Computed values

We ran LDA on a 2D slab of Ge2SSe (P21/m) (thickness of 2 layers) and found that its ionization energy is 4.9 eV. In the lab, Ge2SSe (alloy, Pnma) shows an ionisation energy of 5.6 eV (XPS).
When a 2D slab of romarchite (SnO) (thickness of 2 layers) is calculated with LDA, the ionization energy is 4.8 eV. In experiments on SnO (P4/nmm), the ionisation energy is 4.65 eV (film, p-type, measured in air, photoelectron spectroscopy in air).
We ran HSE06 on GaAl3O6(11-20) surface (R-3) (7.3 Å thin film) and found that its ionization energy is 8.9 eV.
We ran r2SCAN+rVV10 on a sheet of HfZrS4 (C2/m) (2 layers) and found that its ionization energy is 6.7 eV.
When a 2D slab of Ga2TeSe (P-3m1) (1-layer-thick film) is calculated with PBE0@PBE (remark: doubtful), the ionization energy is 5.8 eV.
When Ta2O5(010) surface (Cmmm) (6.5 Å thin film) is calculated with PBE, the ionization energy is 5.6 eV.
When the (110) surface of Si (C2/m) (13.9 Å film, hydrogen-capped) is calculated with r2SCAN, the ionization energy is 4.8 eV.
We ran PBEsol on LaLuCO(11-20) surface (R3m) (5.3 Å thin film) and found that its ionization energy is 2.6 eV.